{"formula": "L12 Ni3Fe", "case": "biaxially strained by +3% in the (001) plane, cell otherwise fixed", "xc": "PBEsol", "remark": "doubtful", "average Fermi velocity [10⁵ m/s]": 2.827}
{"formula": "Ta3VO10", "sg": "Amm2", "case": "+0.75% biaxial strain in the (100) plane", "xc": "PET-MAD-S 1.6 (machine-learned potential)", "volume per atom [Å³ per atom]": 16.5}
{"formula": "LaCuNCl", "sg": "R3m, no. 160", "xc": "PBE+D3", "volume per atom [Å³ per atom]": 23.2}
{"formula": "La2RuAlO6", "sg": "Fm-3m, no. 225", "xc": "HSE06", "total magnetic moment per atom [Bohr magnetons per atom]": 0.10}
{"formula": "ferruccite (NaBF4)", "sg": "Cmcm", "case": "+2% biaxial strain in the (001) plane", "observed": "NaBF4 (Cmcm): a = 6.842, b = 6.272, c = 6.795 Å (293 K, synchrotron powder XRD, on the paper's own axes)", "xc": "PBE", "remark": "doubtful", "unit-cell parameter b [Å]": 6.440}
{"formula": "Au5Sb", "sg": "R32, no. 155", "case": "ε_biax = -1.6% in the (0001) plane", "xc": "PBEsol", "remark": "doubtful", "shortest center-to-vertex distance in the Sb coordination polyhedron [Å]": 2.946, "maximum first-shell bond length around antimony [Å]": 2.946}
{"formula": "wurtzite ZnO", "observed": "volume = 11.90 Å³/atom (298 K, diffraction)", "xc": "LDA", "volume per atom [Å³ per atom]": 11.2}
{"formula": "Ga3Ni3P4Cl4", "sg": "Imm2", "xc": "PBE", "ρ [g/cm3]": 4.168, "mean NN distance [Å]": 2.324, "a-axis lattice constant [Å]": 6.520, "unit-cell parameter b [Å]": 7.182, "c [Å]": 11.08, "average Ga-site bond length (first coordination sphere) [Å]": 2.502}
{"formula": "hexagonal Na3Sb", "case": "at a pressure of 4 GPa", "observed": "Na3Sb (hexagonal, P63/mmc): band gap = 1.1 eV (n-type photocathode)", "xc": "PBEsol", "computed minimum vertical band gap [eV]": 0.799}
{"formula": "ordered Ga0.5Al0.5N", "sg": "P3m1, no. 156", "case": "P3m1 ordering, 33% unlike pairs", "xc": "PET-OMat-S (machine-learned potential)", "volume per atom [Å³ per atom]": 11.2}
{"formula": "Y2SSe2", "sg": "P-6m2, no. 187", "case": "ε_biax = +1% in the (0001) plane", "xc": "PBEsol", "lattice strain perpendicular to the (0001) planes [%]": -0.169}
{"formula": "ZrHf2Si2Ge", "sg": "Cmmm, no. 65", "case": "at a pressure of 15 GPa", "xc": "PET-MAD-S 1.6 (machine-learned potential)", "volume per atom [Å³ per atom]": 15.9}
{"formula": "ordered W0.5Mo0.5O3", "sg": "P4/mmm, no. 123", "xc": "r2SCAN", "a-axis lattice constant [Å]": 3.801, "c [Å]": 7.602, "ρ [g/cm3]": 5.682, "mean NN distance [Å]": 1.899}
{"formula": "ordered Si0.5Ge0.5", "sg": "P3m1, no. 156", "case": "ε = -1.5% along [1-100], all other strain components zero", "observed": "Si0.5Ge0.5 (alloy, amorphous): optical gap = 1.43 eV (film, hydrogenated a-Si,Ge:H, about 50 at.% Ge, magnetron sputtered, Tauc plot)", "xc": "GFN1-xTB (tight binding)", "computed band-gap energy [eV]": 0.25}
{"formula": "Nb2CO", "sg": "P-6m2, no. 187", "case": "at a pressure of 15 GPa", "xc": "PET-MAD-S 1.6 (machine-learned potential)", "volume per atom [Å³ per atom]": 10.7}
{"formula": "GaBO3", "sg": "R-3c, no. 167", "case": "lattice parameters set to AlBO3 values", "xc": "PBEsol", "ε(0)": 9.5}
{"formula": "VNbO4", "sg": "Cmmm, no. 65", "case": "ε_biax = +1% in the (010) plane", "xc": "SevenNet-l3i5 (machine-learned potential)", "volume per atom [Å³ per atom]": 11.8}
{"formula": "HfZr2Al2N5", "sg": "R-3m, no. 166", "case": "lattice parameters set to HfZr2V2N5 values", "xc": "rSCAN", "electronic DOS in a window of about ±0.2 eV centered on the Fermi energy [states/eV per atom]": 0.231}
{"formula": "ordered TlCdCl1.5I1.5", "sg": "P-4m2, no. 115", "xc": "PET-OMat-S (machine-learned potential)", "formation energy per atom [eV/atom]": -0.92}
{"formula": "ZnTiCl6", "sg": "R-3, no. 148", "xc": "LDA", "formation energy per atom [eV/atom]": -1.61}
{"formula": "Li8ZrO6", "sg": "R-3, no. 148", "xc": "MACE-MPA-0 (machine-learned potential)", "volume per atom [Å³ per atom]": 9.2}
{"formula": "rutile-type WO2", "observed": "WO2 (P21/c): volume = 11.09 Å³/atom (diffraction)", "xc": "PBE+U", "volume per atom [Å³ per atom]": 11.3}
{"formula": "ordered ReS0.5Se1.5", "sg": "P3m1, no. 156", "xc": "LDA", "remark": "doubtful: it includes the strain energy of another functional's geometry", "formation energy per atom [eV/atom]": -0.23}
{"formula": "ordered GaTe0.5Se0.5", "sg": "P-6m2, no. 187", "case": "ε_biax = -3% in the (0001) plane", "xc": "PBE+D3(BJ)", "volume per atom [Å³ per atom]": 26.1}